First-principles data

We ran r²SCAN on TcPtP8F24 (space group P-43m, no. 215) and found that its energy of formation is -2.40 eV/atom. We ran HSE06+D3 on BeCuAgSiTe4 (space group Pc, no. 7) and found that its energy of formation is -0.19 eV/atom. When Sr2BaSiO5 (space group I4/mcm, no. 140) is calculated with PBEsol ΔSCF, scaled to measurement, the estimated energy of Ce³⁺'s lowest 4f-5d absorption is 2.90 eV. When D024 Pd3Th is calculated with r²SCAN, the shear modulus is 53 GPa and the Young's modulus is 142 GPa.